Calculated properties

r²SCAN predicts that Cu₅GaO₄ (space group P4/mmm) has an average volume per atom of 11.0 A^3/atom.
r²SCAN gives cristobalite-type boron phosphate (space group I-4) an average volume per atom of 10.5 A^3/atom. Experiment gives it a volume of 10.38 Å³/atom (diffraction).
r2SCAN+D4 predicts that Bi2ZnTiO6 (space group Cm) has an average volume per atom of 13.7 A^3/atom.
r²SCAN gives Al₂LaV (space group R-3m) an average volume per atom of 21.0 A^3/atom.